DFT results

1. BaSe2S in No. 113: mBEEF average electron effective mass 0.65 m_0
2. SiTe in No. 36, -1% biaxial strain in the (010) plane: r2SCAN+D4 computed band gap 0.65 eV; vs experiment: unstrained SiTe (amorphous): optical gap = 1.24 eV (mobility edge to mobility edge transition, pump-probe reflectivity)
3. Sn3In3Sr2BaH3 in No. 146: PBEsol longitudinal wave speed c_L in a polycrystal 3.606 km/s, shear sound speed (polycrystalline) 2.172 km/s, elastic Debye temperature θ_D 246.8 K
4. SrBaC2O6 in No. 6: PBEsol static dielectric constant 8.4
5. Al9WTa2 in No. 69: PBEsol atomic volume 15.3 Å^3/atom
6. Pd2HfSi in No. 194: PET-MAD-S 1.6 (machine-learned potential) bulk elastic modulus 174 GPa
7. KNaTe in No. 216: RPA@r2SCAN formation enthalpy -1.13 eV per atom
8. SrBaLi2Sb2 in No. 164, on the lattice of Li2BaCaSb2: HSE06 (remark: without LO-TO splitting) ω_max(Γ) 364 1/cm
9. Mg2SiO4 in Fd-3m: PBEsol lowest zone-center optical phonon frequency (negative if imaginary) 201.7 1/cm, ⟨ε_∞⟩ 3.059, n_avg (long-wavelength limit, mean over directions) 1.749, Δn (n_e − n_o) 0.000; vs experiment: Mg2SiO4 (forsterite): refractive index = 1.67 (at 589 nm, single value for birefringent crystal); Mg2SiO4 (forsterite, Pnma): size of the birefringence = 0.035 (at 589 nm, gamma minus alpha)
10. Al2Ga4InP7 in No. 160: PET-OMat-S (machine-learned potential) formation enthalpy -0.44 eV per atom
11. NaCaLaH6 in P3: r2SCAN (remark: without LO-TO splitting) ω_max(Γ) 1150 1/cm
12. Sc4CaSrO8 in No. 216: r2SCAN+D3(BJ)-ATM static dielectric constant 17.1
13. Ag2TeI6 in No. 162: HSE06+D3 computed minimum direct band gap 2.147 eV
14. Al4InP4Sb in No. 160, -1.5% uniaxial strain along [11-20]: GAM E_strained − E_unstrained 1.924 meV/atom, σ (uniaxial, tension positive) -1.739 GPa
15. D022 TaAl3 in I4/mmm, +1% biaxial strain in the (001) plane: r2SCAN strain perpendicular to the (001) plane -0.396 %
16. ordered BeS0.5Se0.5 in No. 122, at 16 GPa: PBEsol+D3(BJ)-ATM ⟨ε_∞⟩ 6.039, n_avg (long-wavelength limit, mean over directions) 2.458, Δn (n_e − n_o) 0.001
17. In3CuCo in No. 156, +1% biaxial strain in the (11-20) plane: PBEsol computed band gap 0.00 eV
18. Ti3Hf2N4 in No. 164: r2SCAN formation enthalpy -1.74 eV per atom
19. GaCuCl4 in No. 82: MACE-MPA-0 (machine-learned potential) (remark: doubtful: it relaxed to a cell whose proportions differ from the given one's by over 8%; without LO-TO splitting) ω_max(Γ) 326 1/cm
20. GaRuLa2Sb in No. 123: PBEsol average DOS within approximately ±0.2 eV of the Fermi level 0.484 states/eV per atom, shear modulus (VRH average) 31.21 GPa, Young's modulus E in the Hill approximation 81.28 GPa, C11 111.4 GPa, C12 49.43 GPa, C13 28.01 GPa
21. Sr2LiO2Br in R-3m: PBEsol shear modulus (VRH average) 18.60 GPa, Young's modulus E in the Hill approximation 49.80 GPa, C11 87.85 GPa, C12 38.71 GPa, C13 30.38 GPa
22. NiLaSb in No. 216: LDA computed band gap 0.48 eV
23. AlYN2 in No. 156, -1.5% uniaxial strain along [1-100]: LDA atomic volume 13.7 Å^3/atom
24. ordered Mg0.75Hg0.25Te in No. 215, at 4 GPa: HSE06 computed band gap 2.14 eV
25. In2TeS4 in C2/m, -0.75% biaxial strain in the (001) plane: MACE-MPA-0+D3(BJ) (machine-learned potential) E_strained − E_unstrained 0.524 meV/atom, mean in-plane stress σ_∥ (positive = tensile) -0.435 GPa
26. rock-salt ZnO in No. 225, +0.5% uniaxial strain along [001]: r2SCAN atomic volume 9.7 Å^3/atom; vs experiment: unstrained ZnO (P63mc): volume = 11.90 Å³/atom (293 K, diffraction)
27. Ti3MoIr2 in Cmmm, -1% biaxial strain in the (001) plane: OFR2 atomic volume 14.7 Å^3/atom
28. GaCuRhMg in No. 47: HSE06 (remark: doubtful: it relaxed to a cell whose proportions differ from the given one's by over 8%) atomic volume 14.0 Å^3/atom
29. ZrW2S6 in C2/m: optB88-vdW average DOS within approximately ±0.2 eV of the Fermi level 0.297 states/eV per atom
30. RbMgH2F in P4/mmm, +0.75% uniaxial strain along [110]: LDA atomic volume 12.8 Å^3/atom
31. BeZnSi2Bi4 in No. 82: r2SCAN atomic volume 28.9 Å^3/atom
32. LiSbTe2 in No. 166: PET-OMAD-S+D3(BJ) (machine-learned potential) bulk elastic modulus 42 GPa